| formula | space group | case | theory | remark | result | experiment |
|---|---|---|---|---|---|---|
| MgCdO2 | C2/c, #15 | - | PBEsol+D3(BJ) | doubtful: it includes the strain energy of another functional's geometry | formation enthalpy -1.82 eV/atom | - |
| InGa3N3As | P3m1, #156 | - | hybrid DFT (HSE06) | without LO-TO splitting | top zone-centre optical mode 651 cm^-1 | - |
| Ti2ZnGa | P4/mmm, #123 | - | PET-MAD-S 1.6 (machine-learned potential) | - | Voigt–Reuss–Hill shear modulus 66.16 GPa; Hill Young's modulus E_H 165.6 GPa; C11 182.3 GPa; C12 61.93 GPa; C13 82.88 GPa; C33 181.2 GPa | - |
| Sr2MoO5 | C2, #5 | P = 6 GPa | DD-PBE0 | - | theoretical minimum direct band gap 5.798 eV | - |
| MgZn3Ge4As8 | P1, #1 | lattice fixed to that of MgZn3Si4As8 | PET-OMat-S (machine-learned potential) | - | wavenumber of the lowest-lying optical phonon at the Brillouin zone centre (negative if imaginary) 44.37 cm^-1 | - |
| ScInW2N6 | Pm, #6 | under biaxial strain of -2% in the (100) plane | DFT-PBEsol | - | wavenumber of the lowest-lying optical phonon at the Brillouin zone centre (negative if imaginary) 50.83 cm^-1 | - |
| Y5Te | P4/mmm, #123 | - | DFT-PBEsol | - | bulk elastic modulus 48 GPa | - |
| Ti4CuHg3 | I4/mmm, #139 | - | DFT-PBEsol | - | formation enthalpy -0.09 eV/atom | - |
| B4PAsSb2 | R3m, #160 | +1% strain applied along the [11-20] axis | DFT (r2SCAN) | without LO-TO splitting | top zone-centre optical mode 756 cm^-1 | - |
| Ti2Ga | P-62m, #189 | - | DFT (r2SCAN) | - | average volume per atom 16.4 A^3/atom | Ti2Ga (P63/mmc): volume = 16.15 Å³/atom (diffraction) |
| RuCoNiAl3 | P3m1, #156 | - | SCAN | - | DOS within ~0.2 eV of E_F 0.426 states/eV per atom | - |
| LiAlSi2O6 | C222 | - | hybrid DFT (HSE06) | - | average volume per atom 13.0 A^3/atom | LiAlSi2O6 (C2/c): volume = 9.73 Å³/atom (297 K, diffraction) |
| K3La2YTe6 | C2/m, #12 | - | PET-OMAD-S (machine-learned potential) | - | speed of sound (shear waves, polycrystal) 1.632 km s⁻¹; elastic Debye temperature θ_D 163.2 K | - |
| Li3TaSe2Te2 | Cmm2, #35 | - | DFT (LDA) | doubtful | electron effective mass m* 1.36 m_0 | - |
| MgSiO3 | C2/m, #12 | under biaxial strain of +2.4% in the (001) plane | DFT (r2SCAN) | - | wavenumber of the lowest-lying optical phonon at the Brillouin zone centre (negative if imaginary) 149.0 cm^-1; average lattice thermal conductivity at 300 K 20.10 W/(m K); isotopically pure lattice thermal conductivity κ_pure at 300 K, averaged over x, y and z 20.42 W/(m K) | unstrained MgSiO3 (enstatite, Pbca): thermal conductivity = 4.34 W/(m K) (293 K) |
| SrCu5 | F-43m, #216 | - | r2SCAN+SOC | - | theoretical energy band gap 0.00 eV | - |
| GaAlIn2As2PSb | Pm, #6 | - | PET-OMat-S (machine-learned potential) | - | average volume per atom 27.4 A^3/atom | - |
| LaCoNiP2 | I-4m2, #119 | - | DFT-PBEsol | - | speed of sound (shear waves, polycrystal) 2.590 km s⁻¹; elastic Debye temperature θ_D 346.7 K | - |
| WVO4 | Imm2, #44 | - | DFT (r2SCAN) | doubtful; without LO-TO splitting | top zone-centre optical mode 851 cm^-1 | - |
| Nb3C2 | P4/mbm, #127 | - | r2SCAN+SOC | - | average volume per atom 12.1 A^3/atom | - |
| CsLuSSe | R3m, #160 | - | DFT-PBEsol | - | theoretical minimum direct band gap 2.249 eV | - |
| MgIn2ZrN4 | I-42m, #121 | - | PBE0 | - | average volume per atom 14.8 A^3/atom | - |
| TiMo3S5Se3 | P3m1, #156 | lattice fixed to that of TiSn3S5Se3 | rVV10 | - | largest single-site spin moment (m_max) 1.699 Bohr magnetons | - |
| Cd3ZnS3Te | P3m1, #156 | - | hybrid DFT (HSE06) | - | theoretical minimum direct band gap 0.638 eV | - |
| Sr3LaY3O9 | R3, #146 | - | DFT (r2SCAN) | - | average volume per atom 16.8 A^3/atom | - |
| Sr2AuAs | Fm-3m, #225 | - | DFT (r2SCAN) | - | wavenumber of the lowest-lying optical phonon at the Brillouin zone centre (negative if imaginary) 64.77 cm^-1 | - |
| Ca2Mn2Rh2AsP3 | C2, #5 | - | DFT (r2SCAN) | - | DOS within ~0.4 eV of E_F 0.456 states/eV per atom; maximum zone-centre phonon frequency ω_max of the modelled cell 433.2 cm^-1; mixing energy relative to CaMnRhP2 and CaMnRhAs2 in the I-4m2 structure 1.085 meV atom⁻¹ | - |
| TiVC | Pmn2_1, #31 | - | DFT-PBEsol | - | bulk elastic modulus 226 GPa | - |
| GeC | P42/mnm | - | DFT (r2SCAN) | - | relative energy E_rel (reference: R3m structure) 103.9 meV atom⁻¹ | - |
| K2Ca2AsP | P-4m2, #115 | - | DFT-PBEsol | - | average volume per atom 31.0 A^3/atom | - |
| 2H-WS2 | P63/mmc | +3.6% shear strain between [0001] and [11-20] | LDA (VWN) | - | theoretical energy band gap 0.92 eV | unstrained WS2 (P63/mmc): band gap = 1.4 eV (bulk, indirect) |
| Sr2CN2F2 | P-3m1, #164 | - | DFT-PBEsol | - | wavenumber of the lowest-lying optical phonon at the Brillouin zone centre (negative if imaginary) 70.77 cm^-1; direction-averaged optical dielectric constant 2.703; κ_lat ⊥ c at 300 K 6.264 W/(m K); polarization-averaged long-wavelength refractive index 1.644; linear birefringence (e-ray index minus o-ray index) 0.197 | - |